## HgPb3Te4 (space group P4/mmm, tetragonal), at a pressure of 4 GPa
SCAN results
V/N: 30.2 Å³/atom

## AlCo6Ga (space group P4/mmm, tetragonal), biaxially strained by +0.75% in the (110) plane
PBEsol results
DOS near EF (about ±0.2 eV): 1.461 states/eV per atom
spin polarisation in the vicinity of the Fermi level: -72.83 %
largest local spin magnetic moment μ_spin: 1.557 Bohr magnetons
energy difference ΔE with respect to the unstrained lattice: 0.980 meV/atom
average in-plane stress (tensile positive): 2.072 GPa

## Sc2ZrNiCu2Al3 (space group Amm2), +0.75% biaxial strain in the (100) plane
PBEsol results
V/N: 16.0 Å³/atom

## NiFe3O6 (space group Cmmm), -4.5% uniaxial strain along [001]
AM05 results
DOS near EF (about ±0.2 eV): 0.778 states/eV per atom
spin polarisation in the vicinity of the Fermi level: 6.65 %
largest local spin magnetic moment μ_spin: 2.997 Bohr magnetons

## P2-CoNaO2
DSH results
calculated VBM–CBM gap: 5.70 eV

## Al3As6BGa2 (space group Cm, monoclinic)
GFN1-xTB (tight binding) results
elastic-constant Debye temperature TD: 317.6 K

## BN (space group P-6m2, hexagonal), under uniaxial strain of +3% in the [1-100] direction, other dimensions fixed
HSE06+BSE results
binding energy of the lowest zero-momentum exciton: 0.639 eV
energy of the first bright exciton: 4.993 eV
index of refraction n at a wavelength of 589 nm accounting for electron-hole attraction: 2.198
experiment: unstrained BN (hexagonal, P63/mmc): exciton binding energy = 130 meV, or 0.13 eV; unstrained BN (phase not stated): refractive index = 2.0727 (at 1.22364e+06 nm, at 245 GHz)

## Ni6Ta7 (space group R-3m, rhombohedral)
HSE12s results
DOS near EF (about ±0.4 eV): 0.651 states/eV per atom

## SSeTl4 (space group C2/m, monoclinic), -2.4% biaxial strain parallel to (010), zero out-of-plane strain
HSE03 results
DOS near EF (about ±0.2 eV): 0.071 states/eV per atom

## As4Cu2Sr3Zn2 (space group P-3m1, trigonal), biaxially strained by +2.4% in the (0001) plane
r2SCAN results
lattice constant a: 4.341 Å
c: 15.61 Å
crystallographic density Dx: 5.348 g/cc
avg. NN distance rNN: 2.720 Å
shortest Zn–neighbor distance in the first coordination shell: 2.570 Å
maximum first-shell bond length around zinc: 2.601 Å

## Y6Ga3O2 (space group I4/mmm)
SevenNet-l3i5 (machine-learned potential) results
K0: 75 GPa

## Co4N (space group Pm-3m, cubic), at a pressure of 4 GPa
vdW-DF2 results
calculated VBM–CBM gap: 0.00 eV

## BHgMg2N3 (space group I4/mmm, tetragonal)
r2SCAN results
K0: 119 GPa

## sederholmite (NiSe)
SOGGA results
V/N: 14.5 Å³/atom
experiment: volume = 15.51 Å³/atom (diffraction)

## NbSe4Y (space group I4_1/a, tetragonal)
PBEsol results
E_f: -0.99 eV atom⁻¹

## Li2PtH6 (space group Fm-3m)
DD-RSH-CAM results
calculated direct band gap: 6.385 eV